DFT results

At the LDA level, NiPdSi2 in P4mm shows an electronic density of states near the Fermi level (within about 0.2 eV) of 0.275 states/eV per atom and an average electron speed at the Fermi level of 6.463 10⁵ m/s.

At the RS-DDH level, Rb2TlPO4 in Imm2 shows a photon energy at which the absorption coefficient reaches 10 μm⁻¹ of 6.523 eV, a reflectivity at 589 nm of 6.399 %, a 589 nm refractive index of 1.677, an extinction coefficient κ (λ = 589 nm) of 0.000, a 193 nm refractive index of 2.186 and an extinction coefficient κ (λ = 193 nm) of 0.055.

At the PBEsol level, KAuSe2O8 in P-1 shows a Debye temperature ΘD from the average sound velocity of 145.5 K.

At the HSE06 level, zinc-blende SiGe in F-43m (+1% uniaxial strain along [001]) shows a density ρ of 3.899 g/cm³, an average distance from each atom to its closest neighbor of 2.406 Å, a distance from germanium to the closest atom in its first coordination shell of 2.406 Å, a maximum first-shell bond length around germanium of 2.406 Å and an average Poisson strain of -0.245 %.

According to r²SCAN+rVV10, CdMg4S2Se3 in Imm2 has an average volume per atom of 25 Å3/atom.

According to r2SCAN, Pd5Bi in Cmme (+1.5% uniaxial strain along [100]) has a maximum first-shell bond length around palladium of 3.031 Å and an average Poisson strain of -0.586 %.

At the r2SCAN level, Ca2FeRh3 in R-3m (remark: not the ground state; doubtful: it includes the strain energy of another functional's geometry) shows a ΔEf of -0.4 eV/atom.

According to LDA, InSe (indium monoselenide) in P63/mmc (started as wurtzite) (remark: doubtful: it includes the strain energy of another functional's geometry) has a total energy with respect to the P63/mmc structure of 147.9 meV per atom.

At the r2SCAN level, TiNi3 in Pmmn shows an average volume per atom of 11 Å3/atom. In experiments on TiNi3 (P63/mmc), the volume is 11.67 Å³/atom (diffraction).

According to PBEsol, Au2Nb2SeS5 in Cm has an average volume per atom of 18 Å3/atom.

At the vdW-DF3-opt1 level, RbK3I4 in Cmmm shows a ΔEf of -1.8 eV/atom.

At the PET-OMat-S (machine-learned potential) level, RuGe4 in P3121 shows an average volume per atom of 18 Å3/atom.

At the HSE06 level, Li2O (lithium oxide) in Pnma (at 12 GPa) shows a maximum first-shell bond length around oxygen of 2.022 Å and a change in cell volume of -10.62 %.

According to optB88-vdW, Mo4Se2TeS5 in Cm (on the lattice of Zr4Se2TeS5) has an electronic density of states near the Fermi level (within about 0.4 eV) of 0.753 states/eV per atom.

At the r²SCAN+rVV10+SOC level, Rh2NiCuAl4 in Amm2 shows an electronic density of states near the Fermi level (within about 0.2 eV) of 0.367 states/eV per atom.

At the PBEsol level, Ag2PdAl3 in P3m1 (remark: doubtful) shows an electronic density of states near the Fermi level (within about 0.2 eV) of 0.294 states/eV per atom.